First-principles data

Li₃Zn (No. 225); SCAN; volume 16 Å³ per atom
Ca₃NP (No. 221); PBEsol; bulk modulus 68 GPa
GdScO3 (Pnma); PBE; lattice constant a 5.783 Å; lattice constant b 8.025 Å; lattice constant c 5.517 Å; density 6.491 g/cm³; mean distance to the nearest neighbour 2.143 Å [measured: a = 5.745, b = 7.931, c = 5.481 Å (orthorhombic perovskite, Pnma setting, powder X-ray diffraction, on the paper's own axes), density = 6.638 g/cm³ (perovskite, from unit-cell volume)]
YScAlN₃ (No. 44), +1.2% uniaxial strain parallel to [001]; PBEsol; calculated smallest direct gap 0.968 eV
Sc2ZrO5 (Cmc21); PBEsol; density 4.066 g/cm³; mean distance to the nearest neighbour 2.032 Å; lattice constant a 3.940 Å; lattice constant b 10.39 Å; lattice constant c 10.42 Å; mean distance from the Zr site to its 6 nearest neighbours 2.098 Å
Li2ZnSnS4 (I-42m), -1.5% uniaxial strain along [100]; r²SCAN; volume 21 Å³ per atom
ZrWO5 (Pmn21), +2.4% biaxial strain in the (010) plane; PBEsol; volume 15 Å³ per atom
NaMgSb (P4/nmm), -1.2% biaxial strain in the (001) plane; MS2; volume 26 Å³ per atom [measured: unstrained NaMgSb (P4/nmm): volume = 27.57 Å³/atom (diffraction)]